Calculated properties

chalcopyrite copper gallium sulfide, uniaxial strain ∥ [110]: -2% by HISS+SOC → calculated lowest direct band-gap energy E_dir 2.913 eV, strain energy 2.543 meV/atom, tension-positive uniaxial stress -2.190 GPa; vs measured: unstrained CuGaS2 (I-42d): band gap = 2.5 eV (77 K, direct, A transition, E parallel c, wavelength derivative reflectivity)
HgLiAgSiTe4 in I-4 by AM05 → calculated lowest direct band-gap energy E_dir 0.492 eV
Al2B3N5 in R3m, at 10 GPa by SCAN0 → calculated lowest direct band-gap energy E_dir 6.276 eV
Rb2KTlCl4 in P2/m by LDA → calculated lowest direct band-gap energy E_dir 3.755 eV
SnAl2O5 in Cmcm by HSE06 → calculated lowest direct band-gap energy E_dir 5.232 eV
MgCd5Te6 in C222 by HSE06 → calculated lowest direct band-gap energy E_dir 1.798 eV
Al2GaB2N5 in R3m by HSE06 → calculated lowest direct band-gap energy E_dir 4.976 eV
Sc2MgGeO6 in P-3m1, +0.8% biaxial strain parallel to (0001) by r²SCAN (remark: doubtful: the gap is so narrow that the bands may be crossed or inverted) → calculated lowest direct band-gap energy E_dir 0.039 eV
Ca4S3Se in P4/mmm, at 1.5 GPa by r²SCAN+SOC → calculated lowest direct band-gap energy E_dir 2.525 eV
Al3GaP3As in P3m1 by DD-RSH-CAM → calculated lowest direct band-gap energy E_dir 2.522 eV
AlGa3N4 in P-43m, +2.4% biaxial strain in (001), no Poisson relaxation by DD-r²SCANH → calculated lowest direct band-gap energy E_dir 3.593 eV; vs measured: AlGa3N4 (alloy, P63mc): band gap = 3.95 eV (film, 106 nm, 300 K, spectroscopic ellipsometry)
ZnCd3S4 in P-43m, at 3 GPa by B3LYP → calculated lowest direct band-gap energy E_dir 2.760 eV
LaH2I in R-3m, +1.5% shear strain between [11-20] and [1-100] by HISS → calculated lowest direct band-gap energy E_dir 3.816 eV
Zn2SnBe2Se5 in Imm2 by HISS → calculated lowest direct band-gap energy E_dir 1.431 eV
Ca2SrBaP2O in I4mm by HISS → calculated lowest direct band-gap energy E_dir 1.771 eV
AsFCl2 in Cm, at 1.5 GPa by rVV10 → calculated lowest direct band-gap energy E_dir 3.261 eV